Within PBE, olivine-type SnMg2S4 (+2.4% uniaxial strain along [010]) is found to have a length of lattice vector a of 12.98 angstrom, a cell length b of 7.777 angstrom, a cell length c of 6.249 angstrom, a density of 3.111 g/cm³, a mean nearest-neighbour (NN) spacing of 2.458 angstrom and a minimum first-shell distance around Sn of 2.391 angstrom. Experiment gives SnMg2S4 (Pnma) a = 12.967, b = 7.511, c = 6.226 Å (single crystal, 296 K, single-crystal X-ray diffraction, on the paper's own axes). Experiment gives unstrained SnMg2S4 (orthorhombic, Pnma) a density of 3.237 g/cm³ (single crystal, calculated from X-ray cell).
ZrAl2BaO6 (R32, #155) (at 4 GPa) was studied in PBE, where its length of lattice vector a equals 5.351 angstrom, its cell length c equals 13.13 angstrom, its density equals 5.790 g/cm³ and its mean nearest-neighbour (NN) spacing equals 1.997 angstrom.
Zn2AsF (R3m, #160) was studied in PBEsol, where its length of lattice vector a equals 4.158 angstrom, its cell length c equals 12.99 angstrom, its density equals 5.757 g/cm³, its mean nearest-neighbour (NN) spacing equals 2.224 angstrom, its minimum first-shell distance around As equals 2.423 angstrom and its longest As bond length in the first coordination shell equals 2.428 angstrom.
Within LDA, Si4GeC3 (P-43m, #215) is found to have a length of lattice vector a of 4.621 angstrom, a density of 3.720 g/cm³ and a mean nearest-neighbour (NN) spacing of 1.977 angstrom.